DFT results

AlAuSeTe [R3m] by BLYP => atomic volume 32.3 Å³ per atom
C$_{4}$NbTa$_{2}$Ti [Cmmm], -0.8% (001) biaxial strain by PBE => atomic volume 10.8 Å³ per atom
rock salt zirconium nitride, +2.4% (001) biaxial strain by AM05 => atomic volume 12.2 Å³ per atom; vs expt.: unstrained ZrN (Fm-3m): volume = 11.99 Å³/atom (diffraction)
ordered YIn$_{0.5}$Ga$_{1.5}$N$_{3}$ [P31m], -3% (0001) biaxial strain by PET-MAD-S 1.6 (machine-learned potential) => atomic volume 13.8 Å³ per atom